## TaReSi (P6̄2m)
PBEsol results
computed VBM–CBM gap: 0.00 eV
measured: TaReSi (Ima2): band gap = 0 eV (a metal, no gap)

## HfTaNbC2 (Imm2), -2% biaxial strain in the (001) plane
PBEsol+DMFT results
computed VBM–CBM gap: 0.00 eV

## In₂PBi (I4̄2d)
HSEsol results
computed VBM–CBM gap: 0.00 eV

## LaAgCuAl₃ (P6̄m2)
LAK results
computed VBM–CBM gap: 0.00 eV

## GaAl₅SbAs₅ (P3m1), -3% biaxial strain in the (0001) plane
GW (G0W0 from HSE06) results
computed VBM–CBM gap: 1.08 eV

## ScGa₂AlN₄ (Amm2)
HSE06 results
computed VBM–CBM gap: 3.65 eV

## AlGeTe (R3̄m)
r2SCAN0 results
computed VBM–CBM gap: 1.93 eV

## Ca₄NPTe (Cmcm)
PBEsol results
computed VBM–CBM gap: 0.62 eV

## Pb₄Cd₂Se₅Te (P3̄m1), -0.75% biaxial strain in the (0001) plane
HSE06 results
computed VBM–CBM gap: 0.72 eV

## Ge₅SSe₂Te₂ (R3m)
HSE06 results
computed VBM–CBM gap: 0.44 eV

## Mg2SnSiN4 (I-42m)
HSE06 results
computed VBM–CBM gap: 2.69 eV

## Sr₄P₂BrI (R3̄m)
HSE06 results
computed VBM–CBM gap: 2.36 eV

## CuAuGaBO₄ (I4̄)
r2SCAN+D4 results
computed VBM–CBM gap: 0.00 eV

## W7Cu (C2/m)
HSE06 results
computed VBM–CBM gap: 0.00 eV

## bromine(I) chloride (Cmcm)
r²SCAN results
computed VBM–CBM gap: 2.15 eV

## barium selenite (P2₁/m)
HSE06 results
computed VBM–CBM gap: 5.26 eV